crystal; symmetry; case; functional; remark; highest optical phonon frequency at Γ [cm-1]; experimental value
Cu1 Ni1 W2; P4/mmm, tetragonal; -; PET-OMat-S (machine-learned potential); without LO-TO splitting; 234; -
Bi1 In1 O2 Sc1; I4mm, tetragonal; -; DFT (PBEsol); without LO-TO splitting; 550; -
Ni1 Ti1; P21/m, monoclinic; -2% uniaxial strain along [100]; DFT (PBEsol); without LO-TO splitting; 251; -
zinc-blende GaSb; F-43m, cubic; -1% biaxial strain in the (001) plane; optB86b-vdW; without LO-TO splitting; 218; unstrained GaSb (zinc blende, F-43m): highest zone-centre phonon 225.6 cm⁻¹ (Raman scattering)
Ba1 H6 Pd1; R-3m, rhombohedral; -; DFT (PBEsol); without LO-TO splitting; 1960; -
ordered Zr0.5Ti0.5Si; P21/m, monoclinic; -; hybrid DFT (HSE06); without LO-TO splitting; 430; -
VMnIn; I4mm; -; DFT (r2SCAN); without LO-TO splitting; 345; -
Nb2 Tl1; I4/mmm, tetragonal; -; MACE-MPA-0 (machine-learned potential); without LO-TO splitting; 127; -
O1 Ti6; P-31m, trigonal; +1% biaxial strain in the (11-20) plane; DFT (r2SCAN); without LO-TO splitting; 499; -
MgPbHgSnTe4; P2/m; -; DFT (r2SCAN); "doubtful: differences from other cells or methods may come from unequal k-meshes, smearings or other settings; without LO-TO splitting"; 174; -
Al1 Nb1 Ru2; Fm-3m, cubic; +1% uniaxial strain along [111]; hybrid DFT (HSE06); without LO-TO splitting; 313; -
Al1 As2 Ga5 P4; P3m1, trigonal; +1% uniaxial strain along [11-20]; PET-OMat-S (machine-learned potential); without LO-TO splitting; 429; -